First-principles data

| compound | space group | system | lab value | functional | remark | highest optical phonon frequency at Γ [cm-1] |
|---|---|---|---|---|---|---|
| GeSi$_{2}$N$_{4}$ | Imma | (001) plane strained biaxially by +1.6% | - | GFN1-xTB (tight binding) | without LO-TO splitting | 720 |
| beryllium selenate | I$\bar{4}$ | keeping the BeSO$_{4}$ lattice | - | GGA-PBEsol | without LO-TO splitting | 871 |
| Fe$_{3}$CoNi$_{8}$ | Pmmm | - | - | MACE-MPA-0 (machine-learned potential) | without LO-TO splitting | 265 |
| KInH2O2 | Amm2 | - | - | SevenNet-l3i5 (machine-learned potential) | without LO-TO splitting | 3699 |
| Sr$_{2}$PbSnO$_{6}$ | P4/mmm | - | - | SevenNet-l3i5 (machine-learned potential) | without LO-TO splitting | 663 |
| LaAg$_{5}$ | P6/mmm | - | - | AM05 | without LO-TO splitting | 219 |
| tetragonal BaTiO3 | P4mm | +1% uniaxial strain along [001], other dimensions held | unstrained BaTiO3 (P4mm): highest zone-centre phonon = 515 cm⁻¹ (single crystal, Raman) | rigid-ion Morse (force field) | doubtful; without LO-TO splitting | 637 |
| half-Heusler ScAuSn | F-43m | -1.5% uniaxial strain along [001] | - | GGA-PBE | without LO-TO splitting | 202 |